{"formula": "orthorhombic NiAuSn8", "sg": "No. 21", "xc": "DFT (r2SCAN)", "volume [Å³/atom]": 24}
{"formula": "rhombohedral Pb2BiTaO6", "sg": "No. 148", "xc": "DFT (PBEsol)", "volume [Å³/atom]": 15}
{"formula": "rutile MgF2", "sg": "P42/mnm", "expt.": "volume = 10.87 Å³/atom (diffraction)", "xc": "SevenNet-l3i5 (machine-learned potential)", "volume [Å³/atom]": 11}
{"formula": "hexagonal close-packed metallic silver", "case": "+1.5% (0001) biaxial strain", "expt.": "unstrained Ag (P63/mmc): volume = 17.81 Å³/atom (diffraction)", "xc": "PBE+D3(BJ)", "volume [Å³/atom]": 17}